DFT results

crystal, symmetry, case, method, remark, calculated energy gap [eV], expt.
tetragonal DyVO4, I4_1/amd, -, DFT-HSE06, 4f levels left out, 4.5, "band gap = 3.72 eV (powder, diffuse reflectance)"
triclinic Ga7Si8AsO28, P1, -, DFT-r2SCAN, -, 3.8, -
AgNbO3, C2/m, -, DFT-HSE06, -, 3.1, AgNbO3 (phase not stated): band gap = 2.9 eV
monoclinic Cs2UF7, P2_1/c, -, DFT-HSE06, -, 3.3, -
orthorhombic Hg2TeS, Pna2_1, -, DFT-HSE06, -, 0.2, -
hexagonal BaAgP, P6_3/mmc, -, DFT-HSE06, -, 0.7, -
tetragonal CaPr2Te4, I-42d, -, DFT-HSE06, 4f levels left out, 1.7, -
Cu2GaSe2S, Cc, -, DFT-HSE06, -, 0.0, -
orthorhombic AgCNO, Cmcm, -, DFT-HSE06, -, 3.2, optical gap = 4.0 eV (optical)
behierite (TaBO4), -, -, DD-r²SCANH with spin-orbit coupling, -, 6.0, -
LiYI4, P2/m, -, DFT-HSE06, -, 3.2, -
tetragonal Rb2CdSnTe4, I-42m, -, an optimally tuned hybrid with spin-orbit coupling, -, 1.7, -
monoclinic Mn2O(PO4), C2/c, -, r²SCAN+U, -, 0.8, -
Ag16ScB15Se32, I-4, -, r²SCANh, -, 2.6, -
O3-type NaCoO2, -, -, r²SCAN+rVV10, -, 1.8, -
AgCdAlTe3, Cc, -, HSE06+D3, -, 1.8, -
CdIn2GeN4, I-42m, start: HSE06, GW (G0W0@HSE06), -, 1.5, -
α-Zr, P63/mmc, -, DFT-r2SCAN, -, 0.0, "band gap = 0 eV (a metal, no gap)"
CaMn2Ge2, I4/mmm, -, DFT-r2SCAN, -, 0.0, -
trigonal Cs6Mn3Cl14, P3, -, r²SCANh, -, 1.3, -
Ho3Fe5O12 garnet, -, -, r²SCAN+U, 4f levels left out, 2.2, -
HgZn2Te3, Cc, -, DFT-HSE06, -, 1.4, -
stannite-type Cu2CdSnTe4, -, -, HSE06 with spin-orbit coupling, -, 0.5, -
monoclinic Ca2NiGe2, C2/m, -, DFT-PBEsol, -, 0.0, -